Simulation summary

HSE06@PBE run on tetragonal HfZr2SiO8 in P-4m2 finished: computed electronic band gap = 3.16 eV
LAK run on triclinic NaH2P3O9 in P-1 (remark: doubtful: it includes the strain energy of another functional's geometry) finished: formation energy per atom = -2.07 eV per atom
GGA-PBE run on rhombohedral Ga2NAs in R3m, +0.75% uniaxial strain along [1-100] finished: volume = 17.5 Å³/atom
DFT-LDA run on hexagonal ordered W0.5Mo0.5PI in P-6m2 finished: near-Fermi-level density of states (DOS, window half-width ≈ 0.2 eV) = 0.566 states/eV per atom
GGA-PBE run on orthorhombic Ge2ZrSnO6 in Amm2 finished: effective mass of electrons = 0.44 m₀
DFT-LDA run on stishovite (silicon(IV) oxide), +1.2% shear strain between [100] and [001] finished: average nearest-neighbor distance = 1.754 angstrom, minimum first-shell coordination distance d_min of O = 1.754 angstrom, longest O–neighbour distance in the first coordination sphere = 1.798 angstrom
Stillinger-Weber (force field) run on tetragonal ordered Cd0.25Hg0.25Zn0.5Te in I-4, +0.75% uniaxial strain along [110] finished: E_strain = 0.252 meV/atom, axial stress under uniaxial loading (tensile positive) = 0.363 GPa
PBE0@PBE run on chalcopyrite BeSnAs2 in I-42d, +1% uniaxial strain along [110], other dimensions held finished: computed minimum direct band gap = 1.949 eV
PBE0 run on tetrafluorogermane (GeF4), nanosheet finished: CBM depth below vacuum = 5.58 eV
DFT-LDA run on tetragonal barium iron sulfide (BaFe2S4) in I4/m (remark: doubtful: the average over energy may be far from the value at the Fermi level itself, and can even change the other way) finished: near-Fermi-level density of states (DOS, window half-width ≈ 0.2 eV) = 0.608 states/eV per atom
PET-MAD-S 1.6 (machine-learned potential) run on orthorhombic ordered InSe0.125S0.5Te0.375 in Cmm2, -0.75% uniaxial strain along [001] finished: volume = 28.9 Å³/atom
Stillinger-Weber (force field) run on tetragonal ordered CdSe0.5S0.5 in P-4m2, +1.5% biaxial strain in the (001) plane finished: volume = 26.7 Å³/atom
GGA-PBE run on tausonite (strontium titanium trioxide), +3% uniaxial strain along [001], other dimensions held finished: minimum optical phonon frequency ω_min at the Γ point (imaginary modes negative) = -242.3 cm⁻¹
GGA-PBE run on tetragonal ordered Hf0.25Zr0.25Ti0.5O2 in P422 finished: computed electronic band gap = 2.90 eV
GGA-PBE run on rhombohedral copper antimony disulphide (CuSbS2) in R-3m finished: volume = 19.1 Å³/atom [lab value: CuSbS2 (Pnma): volume 20.69 Å³/atom (diffraction)]
GGA-PBEsol run on trigonal ordered Hg0.25Cd0.75S0.5Se0.5 in P3m1 finished: GH = 15.84 GPa, modulus of elasticity (Hill average) = 43.44 GPa, C11 = 79.02 GPa, C12 = 48.32 GPa, C13 = 40.24 GPa, C33 = 89.45 GPa
LAK run on monoclinic hafnium tungsten nitride (HfWN2) in C2/m (remark: doubtful: it includes the strain energy of another functional's geometry) finished: formation energy per atom = -0.76 eV per atom
GGA-PBEsol run on 2H-carborundum in P63mc, started as wurtzite (remark: doubtful: it includes the strain energy of another functional's geometry) finished: formation energy per atom = -0.27 eV per atom [lab value: SiC (phase not stated): formation enthalpy -15 kcal/mol (298 K)]
PBE+D3(BJ) run on θ-Al2Cu finished: volume = 14.3 Å³/atom [lab value: volume 14.96 Å³/atom (diffraction)]
SevenNet-l3i5 (machine-learned potential) run on orthorhombic niobium vanadium nitride (NbVN2) in Pmm2, +0.8% biaxial strain in the (001) plane finished: E_strain = 2.149 meV/atom, average in-plane stress (tensile positive) = 4.195 GPa
GGA-PBE run on wurtzite AlAs in P63mc finished: volume = 23.5 Å³/atom [lab value: AlAs (F-43m): volume 22.67 Å³/atom (diffraction)]
SevenNet-l3i5 (machine-learned potential) run on cubic intermetallic AuZnAl in F-43m (remark: without LO-TO splitting) finished: highest phonon wavenumber at q = 0 (without LO–TO splitting) = 187 cm⁻¹
GGA-PBE run on tetragonal hafnium tin selenide (HfSnSe4) in P4/mmm, at 1 GPa finished: a = 4.619 angstrom, c = 6.980 angstrom, volumetric mass density = 6.837 g/cm^3, average nearest-neighbor distance = 2.832 angstrom
rev-vdW-DF2 run on rhombohedral Ge2Ga2Te5 in R3m finished: formation energy per atom = -0.15 eV per atom
GGA-PBEsol run on cubic lanthanum yttrium titanium oxide (La3YTi4O12) in Im-3m finished: formation energy per atom = -3.28 eV per atom
PET-MAD-S 1.6 (machine-learned potential) run on tetragonal intermetallic LaIrIn5 in P4/mmm, -0.8% biaxial strain in the (001) plane finished: E_strain = 1.108 meV/atom, average in-plane stress (tensile positive) = -0.934 GPa
HSE06@PBE run on triclinic ordered Sn0.25Ge0.5Si0.25O2 in P-1, +2% biaxial strain in the (001) plane finished: computed minimum direct band gap = 3.416 eV
PBE+D3(BJ) run on hexagonal SnSSe in P63mc, +0.75% biaxial strain in the (0001) plane (remark: without LO-TO splitting) finished: highest phonon wavenumber at q = 0 (without LO–TO splitting) = 312 cm⁻¹
PET-OMat-S (machine-learned potential) run on trigonal ordered In0.5Sc0.5N in P3m1 finished: bulk elastic modulus = 128 GPa
SevenNet-0 (machine-learned potential) run on trigonal ordered In0.375Ga0.25Al0.375N in P3m1, +1.2% uniaxial strain along [11-20] finished: volume = 12.9 Å³/atom
GGA-PBE run on monoclinic ordered Mg0.25Cd0.75O in Cm finished: formation energy per atom = -1.40 eV per atom
MACE-MPA-0 (machine-learned potential) run on rhombohedral lead zinc telluride (Pb6ZnTe7) in R-3m finished: minimum optical phonon frequency ω_min at the Γ point (imaginary modes negative) = -37.93 cm⁻¹